Pb2SeTe (P4/mmm) | HSE | computed band gap Eg 0.58 eV [expt.: PbSe0.5Te0.5 (alloy, Fm-3m): band gap = 0.3 eV (300 K, optical gap)]
Cr2Ti2HfN5 (R3m) | HSE12 | computed band gap Eg 0.00 eV
Zn3Cd4MgS8 (P3m1) | GW (G0W0 from PBE) | computed band gap Eg 2.17 eV
GaRu3Ge2 (P6/mmm), P6/mmm ordered phase, 60% dissimilar pairs | HSEsol | computed band gap Eg 0.00 eV
GaZnCu2Y4 (R-3m) | HSEsol | computed band gap Eg 0.00 eV
PtNiF6 (R-3) | HISS | computed band gap Eg 5.26 eV
PtNiCa2O6 (P-3m1) | HSE | computed band gap Eg 2.54 eV
Zn3Mg3S5Se (P1), +2.4% uniaxial deformation along [100] | HSE | computed band gap Eg 3.62 eV
rutile HfO2 (P42/mnm) | PBE0 | computed band gap Eg 6.39 eV [expt.: HfO2 (phase not stated): band gap = 5.8 eV]
D019 Co3W, nonmagnetic calculation | GGA-PBEsol | computed band gap Eg 0.00 eV
CdLa2S4 (Fd-3m) | HSE | computed band gap Eg 1.93 eV [expt.: CdLa2S4 (alloy, I-43d): band gap = 2.6 eV (300 K, optical)]
TaOBr2I (C2/m) | rev-vdW-DF2 | computed band gap Eg 1.52 eV
AlGaZn2 (C2/m), ε_biax = -1.2% in the (001) plane | HSE (remark: doubtful: it relaxed to a cell whose proportions differ from the given one's by over 8%) | computed band gap Eg 0.00 eV
Ba2FeCu3Ga10 (Cm) | GGA-PBEsol | computed band gap Eg 0.00 eV
cyclohexasulfur (S), +2.25% (0001) biaxial strain, out-of-plane dimension fixed | DSH | computed band gap Eg 4.38 eV [expt.: unstrained S (Fddd): band gap = 2.65 eV (298 K)]
Ni15Pt (P-6m2) | GGA-PBEsol | computed band gap Eg 0.00 eV
SnSc4Sb2Se (I-42m) | HSE | computed band gap Eg 1.12 eV
6H-ZnS (P63mc), +3% uniaxial deformation along [11-20] | HSE | computed band gap Eg 3.21 eV [expt.: unstrained ZnS (6H, P63mc): band gap = 3.84 eV]
MnAuCoGe (F-43m), on the lattice of MnRhCoGe | r2SCAN-L | computed band gap Eg 0.00 eV
Ni12AlP3 (P4/mmm), at 12 GPa | rMS-RPBEl | computed band gap Eg 0.00 eV
Al4BN4P (R3m), at 1 GPa | r²SCAN | computed band gap Eg 0.00 eV
MoNbTe4 (Amm2), +0.8% uniaxial deformation along [100] | HSE | computed band gap Eg 0.00 eV
MgZn2Te3 (Imm2) | GGA-PBEsol | computed band gap Eg 1.51 eV
InLaCd2Si (I4mm), keeping the Mg2LaInSi lattice | HSE | computed band gap Eg 0.00 eV
WTe2 (P-6m2), -1.5% (0001) biaxial strain, out-of-plane dimension fixed | GLLB-SC | computed band gap Eg 1.37 eV [expt.: WTe2 (1T', 6-layer polytype): band gap = 0.06 eV (quantum spin Hall monolayer on bilayer graphene/6H-SiC, ARPES)]
HfZr4Se5Te5 (P3m1), -1.5% uniaxial strain along [1-100] | r2SCAN+rVV10 | computed band gap Eg 0.00 eV
Bi2CuInO2S2 (P-4m2) | r2SCAN+rVV10 | computed band gap Eg 0.00 eV
rutile-type ZrO2 (P42/mnm) | TPSS | computed band gap Eg 3.73 eV [expt.: ZrO2 (phase not stated): band gap = 5.8 eV (indirect)]
ZnMgS2 (Pmc21) | LDA | computed band gap Eg 2.44 eV
Co6WTa (I4mm) | GAM | computed band gap Eg 0.00 eV
ZnPbSe2 (P4/mmm) | WC | computed band gap Eg 0.00 eV
Al2GaP3 (Cc), +1% uniaxial deformation along [100] | DD-PBE0 | computed band gap Eg 2.16 eV